We ran PBEsol on Ag1 As2 Ni1 Sr1 (I-4m2) (remark: without LO-TO splitting) and found that its highest zone-center phonon is 220 cm-1.
We ran PBE on Cl6 Pb1 Rb2 Sn1 (P4/mmm) and found that its hole mass (harmonic mean over directions) is 0.154 m_e.
When SrPbSn2O6 (P4/mmm) is calculated with PBE (remark: doubtful: it includes the strain energy of another functional's geometry), the formation energy is -1.75 eV/atom.
We ran PBEsol on Cr2 Fe1 Se4 (C2/m) (biaxially strained by -1.5% in the (010) plane) and found that its density of states within about 0.2 eV of the Fermi level is 0.833 states/eV per atom.
We ran r²SCAN on Ba1 Mg1 O7 Se2 (Ama2) and found that its volume is 13.1 Å³/atom.
We ran SevenNet-l3i5 (machine-learned potential) on ordered Mg0.2Zn0.8Se0.6Te0.4 (R3m) and found that its bulk modulus is 48 GPa.
We ran PBE+D3(BJ) on Ge1 O6 Si2 (C2) (biaxially strained by +1% in the (001) plane) and found that its electron effective mass is 0.66 m_e.
We ran HSE06@PBE on a 2D sheet of Ge1 Sb2 Se2 Te2 and found that its theoretical band gap is 0.73 eV.
When a sheet of Bi3SbTe6 (+1% uniaxial strain along a shortest lattice vector) is calculated with r²SCAN (remark: doubtful), the electron affinity is 4.45 eV.
When ordered W0.5Mo0.5Te2 (P-6m2) is calculated with GW (G₀W₀@LDA), the theoretical band gap is 1.10 eV.
When ordered Ge0.25Si0.75O2 (C2) (biaxially strained by -1% in the (001) plane) is calculated with PBEsol, the volume is 14.3 Å³/atom.
We ran PBE+D3(BJ) on AuCu3O2 (R-3m) (at 2.5 GPa) (remark: doubtful: it relaxed to a cell whose proportions differ from the given one's by over 8%) and found that its electron effective mass is 1.24 m_e.
When Ag3 Na3 P2 (Pmmm) is calculated with MACE-MPA-0 (machine-learned potential), the volume is 26.0 Å³/atom.
We ran PBEsol on Au6 Cs4 S5 (P31m) (-1% uniaxial strain parallel to [11-20]) and found that its volume is 32.0 Å³/atom. In experiments on unstrained Au6 Cs4 S5 (P31m), the volume is 32.04 Å³/atom (diffraction).
When C2 Si1 Zr1 (P-6m2) is calculated with rev-vdW-DF2, the lowest optical phonon at the zone centre (negative if imaginary) is -388.6 cm⁻¹.
When lithium indium telluride (LiInTe2) (R3m) (biaxially strained by +1% in the (0001) plane) is calculated with PBE (remark: doubtful: it includes the strain energy of another functional's geometry), the energy relative to the unstrained cell is -2.474 meV/atom.
We ran PET-MAD-S 1.6 (machine-learned potential) on Co3 Ni1 Si8 (Pm-3m) (+2.4% uniaxial strain parallel to [001]) and found that its energy relative to the unstrained cell is 2.830 meV/atom and its uniaxial stress, positive in tension is 3.089 GPa.
When Ge3 Si2 Sn1 (I-4m2) (biaxially strained by +2% in the (001) plane) is calculated with LDA (remark: without LO-TO splitting), the highest zone-center phonon is 383 cm-1.
When cesium silver bismuth bromide (Cs2AgBiBr6) (P4/mmm) (+3% uniaxial strain parallel to [100]) is calculated with PET-OMAD-S (machine-learned potential), the volume is 36.8 Å³/atom.
When NaCl-type cupric oxide is calculated with r²SCAN, the density of states within about 0.2 eV of the Fermi level is 0.720 states/eV per atom, the mean Fermi velocity is 4.694 10⁵ m/s and the energy relative to the P42/mmc structure is 131.1 meV/atom.
We ran LDA on Be1 Co2 Ti1 (Fm-3m) and found that its mean Fermi velocity is 3.444 10⁵ m/s.
When ordered MgS0.5Se0.5 (P-4m2) (biaxially strained by +3.6% in the (001) plane) is calculated with GW (G₀W₀@PBEsol), the theoretical band gap is 4.04 eV.
When C2 Hf1 Nb1 (P-6m2) (lattice fixed to that of TaNbC2) is calculated with PBEsol, the density of states within about 0.2 eV of the Fermi level is 0.658 states/eV per atom and the mean Fermi velocity is 3.259 10⁵ m/s.
When Co4 Ti1 W1 (F-43m) is calculated with PBEsol, the density of states within about 0.2 eV of the Fermi level is 1.587 states/eV per atom, the spin polarisation near the Fermi level is -16.60 % and the largest spin moment on one atom is 0.424 μB.
We ran MACE-MPA-0 (machine-learned potential) on Ga1 Nb1 O6 Sr2 (P4/mmm) and found that its bulk modulus is 147 GPa.
We ran GFN1-xTB (tight binding) on Al2 As1 Ga1 P2 (Imm2) (remark: without LO-TO splitting) and found that its highest zone-center phonon is 397 cm-1.
When Ga1 Ge2 Sb1 Te5 (P3m1) (biaxially strained by -0.75% in the (0001) plane) is calculated with rev-vdW-DF2, the density of states within about 0.2 eV of the Fermi level is 0.318 states/eV per atom, the energy relative to the unstrained cell is 0.747 meV/atom and the mean in-plane stress, positive in tension is -0.522 GPa.
We ran rev-vdW-DF2 on ordered CdS0.5Se0.5 (Amm2) and found that its formation energy is -0.43 eV/atom.
We ran MACE-MPA-0 (machine-learned potential) on Al1 Ga1 Lu2 O1 S5 (Cm) (remark: without LO-TO splitting) and found that its highest zone-center phonon is 521 cm-1.
When Bi1 Br6 Cu1 K2 (Fm-3m) (pressure: 2 GPa) is calculated with PET-MAD-S 1.6 (machine-learned potential), the lowest optical phonon at the zone centre (negative if imaginary) is -46.53 cm⁻¹.
When a 2D sheet of Cl1 Sc1 Te1 (biaxial strain ε_∥ = +2%) is calculated with HSEsol (remark: doubtful), the ionization potential is 5.15 eV.
We ran r²SCAN on C1 Ge1 Nb2 (P6_3/mmc) (lattice fixed to that of Nb2CSn) and found that its lowest optical phonon at the zone centre (negative if imaginary) is 61.91 cm⁻¹.